Simulation summary

crystal; space group; system; experiment; functional; result
CuSiSbS; R3m, #160; -; -; PBE0; "calculated smallest direct gap 2.376 eV; median energy of the optical transitions 5.207 eV"
tin silicide SnSi7; R-3m, #166; -; -; GFN1-xTB (tight binding); density of states within about 0.4 eV of the Fermi level 0.286 states/eV per atom
C20H8Cl4N2; P21/c; at 1 GPa; -; HISS; calculated smallest direct gap 0.992 eV
Ge7S2SeTe4; R3m, #160; under biaxial strain of -0.8% in the (0001) plane; -; SevenNet-l3i5 (machine-learned potential); volume 25.6 Å³/atom
vanadium telluride V5Te2; I4/mmm, #139; -; -; rev-vdW-DF2; formation energy -0.11 eV/atom
SO2; Fdd2; -; SO2 (Aea2): volume = 18.45 Å³/atom (143 K, diffraction); PET-OMAD-S (machine-learned potential); volume 22.3 Å³/atom
ThSF2; Pmmn, #59; -; -; DFT-r2SCAN; "lattice constant a 4.117 Å; lattice constant b 5.261 Å; lattice constant c 5.996 Å; density 7.724 g/cm³; mean distance to the nearest neighbour 2.555 Å"
ruthenium cobalt nickel silicide RuCoNi2Si8; R-3m, #166; uniaxial [1-100] strain of -3%; -; DFT-PBEsol; "lattice constant a 3.737 Å; lattice constant c 38.23 Å; density 5.295 g/cm³; mean distance to the nearest neighbour 2.308 Å; shortest distance from Ni to its first shell of neighbours 2.306 Å; longest distance from Ni to its first shell of neighbours 2.348 Å"